First-principles data

r²SCAN+D3(BJ) predicts that HfSn2Te6 in P-3m1 (+1% biaxial strain in the (0001) plane) has an atomic volume of 32.5 Å^3/atom.
SCAN predicts that tetragonal VNi$_2$Zn in P4/mmm has an atomic volume of 11.5 Å^3/atom.
AM05 predicts that L1₂-ordered Pt$_3$Ag has an atomic volume of 15.2 Å^3/atom. In experiments on it, the volume is 14.83 Å³/atom (diffraction).
PET-OMat-S (machine-learned potential) predicts that Nb2CuCS2 in P3m1 (-1% biaxial strain in the (11-20) plane) has an atomic volume of 14.8 Å^3/atom.
PET-OMat-S (machine-learned potential) gives monoclinic InGaBAlP$_4$ in Pm an atomic volume of 19.6 Å^3/atom.
DFT-LDA predicts that tetragonal Li$_2$CdSnSe$_4$ in I$\bar{4}$2m has an atomic volume of 24.8 Å^3/atom. Measurements on Li2CdSnSe4 (Pna21) find a volume of 25.80 Å³/atom (293 K, diffraction).
HSE12 gives trigonal Sn$_7$Ge$_3$PbSi in P3m1 an atomic volume of 30.8 Å^3/atom.
PET-OMAD-S (machine-learned potential) gives monoclinic Na$_2$MgSnTe$_4$ in P2/m an atomic volume of 28.9 Å^3/atom.
GGA-PBEsol predicts that orthorhombic Sr$_4$NiPtCu$_2$P$_4$ in Imm2 (+2% isotropic strain within the (001) plane) has an atomic volume of 20.8 Å^3/atom.
r²SCAN predicts that Sc2Pd2LiAu in Amm2 has an atomic volume of 17.2 Å^3/atom.
r²SCAN gives orthorhombic Pb$_2$SnS$_3$ in Imm2 an atomic volume of 26.3 Å^3/atom.
optB88-vdW+U predicts that hexagonal LuAuO$_2$ in P6$_3$/mmc has an atomic volume of 15.9 Å^3/atom.